NaSbF4 (R-3m)
functional: LDA
bulk modulus: 63 GPa

GaAlP2 (R3m)
functional: PBEsol
bulk modulus: 78 GPa

IrAl (Pm-3m), same cell size and shape as CoAl
functional: PBEsol
bulk modulus: 515 GPa

AlNi2Cu2 (R-3m)
functional: EAM (force field)
remark: doubtful: it relaxed to a cell whose proportions differ from the given one's by over 8%
bulk modulus: 92 GPa

Cu2In2O5 (P63/mmc)
functional: MACE-MPA-0 (machine-learned potential)
bulk modulus: 125 GPa

cubic CsMnF3 (Pm-3m)
functional: PBE
remark: not the ground state
bulk modulus: 59 GPa

ordered In0.5Ga0.5Sb (P3m1)
functional: PBEsol
bulk modulus: 46 GPa

MgAg2 (Fd-3m)
functional: EAM (force field)
bulk modulus: 79 GPa

MoPb2 (P6222)
functional: LDA
bulk modulus: 113 GPa

La3Sn (Pm-3m)
functional: PET-OMat-S (machine-learned potential)
bulk modulus: 43 GPa

Hf2TaC3 (I4/mmm)
functional: PBE
bulk modulus: 268 GPa

ordered HgS0.5Se0.5 (P-4m2), same cell size and shape as Cd2SSe
functional: AM05
bulk modulus: 60 GPa

CuZnO2 (R3m)
functional: MACE-MPA-0 (machine-learned potential)
bulk modulus: 126 GPa

Ga2AlAs2Sb (P3m1)
functional: r2SCAN+rVV10
bulk modulus: 67 GPa

Sc3InO6 (R3)
functional: MACE-MPA-0 (machine-learned potential)
bulk modulus: 164 GPa

B1 potassium hydride
functional: MACE-MPA-0 (machine-learned potential)
bulk modulus: 21 GPa
expt.: bulk modulus 15.6 GPa (powder, high-pressure X-ray diffraction)

GaAl2NAs2 (P3m1)
functional: PET-MAD-S 1.6 (machine-learned potential)
bulk modulus: 90 GPa

Mg2TiGeO6 (R3)
functional: PBE
bulk modulus: 165 GPa

cobalt disilicide (CoSi2) (I4/mmm)
functional: LDA
bulk modulus: 199 GPa
expt.: CoSi2 (Fm-3m): bulk modulus 158 GPa (298 K, 660 A film on Si(100), from fitted C11 and C12, Brillouin scattering)

CoNi2Cu (P2/m)
functional: MACE-MPA-0 (machine-learned potential)
bulk modulus: 189 GPa

FeNi3CuAl3 (P4mm)
functional: PET-OMat-S (machine-learned potential)
bulk modulus: 166 GPa

YAgOTe (P3m1)
functional: MACE-MPA-0 (machine-learned potential)
remark: doubtful: it relaxed to a cell whose proportions differ from the given one's by over 8%
bulk modulus: 56 GPa

CdCrF4 (I4/mcm)
functional: PET-OMat-S (machine-learned potential)
bulk modulus: 84 GPa

L12-ordered Au3Ag
functional: PET-OMAD-S (machine-learned potential)
bulk modulus: 145 GPa

ordered Mg0.6Zn0.4Se (I4/mmm)
functional: MACE-MPA-0+D3(BJ) (machine-learned potential)
bulk modulus: 74 GPa

cubic perovskite KMnF3 (Pm-3m)
functional: r2SCAN
bulk modulus: 72 GPa
expt.: bulk modulus 64.89 GPa (cubic perovskite, 298 K, adiabatic, from single-crystal elastic constants, ultrasonic pulse)

ordered Hg0.5Zn0.5Se0.5Te0.5 (R3m)
functional: Stillinger-Weber (force field)
bulk modulus: 53 GPa

L12 TaRh3
functional: MACE-MPA-0 (machine-learned potential)
bulk modulus: 283 GPa

rock-salt InN (Fm-3m)
functional: rVV10
bulk modulus: 151 GPa
expt.: bulk modulus 163 GPa (rock-salt, high-pressure phase, zero-pressure value, energy-dispersive XRD)

ordered GeSe0.5Te0.5 (P3m1)
functional: PET-OMat-S (machine-learned potential)
bulk modulus: 33 GPa
expt.: GeSe0.5Te0.5 (alloy, R3m): bulk modulus 43 GPa (synchrotron powder XRD in a diamond anvil cell)

ordered Hf0.2Zr0.8N (I4/m)
functional: PET-OMat-S (machine-learned potential)
bulk modulus: 240 GPa

Ni7Ru (Fm-3m)
functional: MACE-MPA-0 (machine-learned potential)
bulk modulus: 217 GPa